Computed values

PBE0 gives neodymium ditelluride (P4/nmm, no. 129) a formation enthalpy of -1.5 eV/atom.
vdW-DF2 gives cubic nickel monoxide a modulus of elasticity in shear (isotropic) of 74.5 GPa, a Young's modulus of a randomly oriented polycrystal of 194 GPa, an isotropic Poisson ratio ν of 0.303, an elastic stiffness constant C11 of 280 GPa, an elastic stiffness constant C12 of 107 GPa and an elastic stiffness constant C13 of 107 GPa. In experiments on it, the shear modulus is 90.77 GPa (single crystal, 298 K), the Young's modulus is 220 GPa (298 K, fully dense), the Poisson's ratio is 0.28 (single crystal, 298 K), the C11 is 270 GPa and the C12 is 125 GPa.
rev-vdW-DF2 gives B2 ScAg an a-axis length of 3.405 Å. Measurements on it find a = 3.412 Å (CsCl type, 298 K).
vdW-DF2 predicts that spinel iron thiochromite (Fd-3m, no. 227) has a speed of sound for longitudinal waves of 5.94 km/s, a shear-wave speed of 3.31 km/s and a θ_Debye of 412 K. Measurements on it find a Debye temperature of 250 K (cubic spinel, Moessbauer Debye temperature, Moessbauer spectroscopy).
vdW-DF-cx predicts that calcite-type gallium orthoborate (R-3c, no. 167) has a formation enthalpy of -2.2 eV/atom.
optB86b-vdW gives niobium(V) iodide (P-1, no. 2) an a-axis length of 6.991 Å, a b of 7.573 Å, a c-axis length of 10.291 Å, a unit-cell parameter α of 108.97 °, a β angle of 90.89 ° and a γ of 116.34 °. Experimentally, it has a = 7.591, b = 10.322, c = 6.977 Å (X-ray diffraction, on the paper's own axes).
GGA-PBEsol predicts that columbite cobalt(II) niobate has an a-axis length of 14.042 Å, a b of 5.675 Å and a c-axis length of 4.985 Å. Experimentally, it has a = 14.148, b = 5.712, c = 5.045 Å (diffraction, on the paper's own axes).
GGA-PBEsol gives cubic lithium iodide an εs of 14. In the lab, it shows a static permittivity of 16.85.
GGA-PBEsol gives rutile-type iron difluoride a spin moment at the Fe site of 3.34 μ_B. Measurements on FeF2 (P42/mnm) find an ordered moment of 4.05 μB (for Fe, at a low temperature).
optB86b-vdW gives TmIn3 (Pm-3m, no. 221) a formation enthalpy of -0.4 eV/atom.
GGA-PBEsol gives wakefieldite (cerium(III) vanadate) a formation enthalpy of -3.0 eV/atom.
HSE06+D3 gives matlockite-type bismuthyl iodide (remark: the highest of several in any direction) a LO(Γ) frequency of 523 cm-1.
AM05 predicts that fcc platinum has a magnetic moment per atom of 0.0 μ_B/atom.
vdW-DF-cx predicts that chromite (FeCr2O4) has a formation enthalpy of -1.8 eV/atom. In the lab, it shows a formation enthalpy of -1444.7 kJ/mol (chromite, 298 K).
r2SCAN+D3 gives Sc5Ge3 (P6_3/mcm, no. 193) a formation enthalpy of -1.0 eV/atom.
GGA-PBE predicts that CsBi3Se5 (Pnma, no. 62) has a calculated E_gap of 1.0 eV.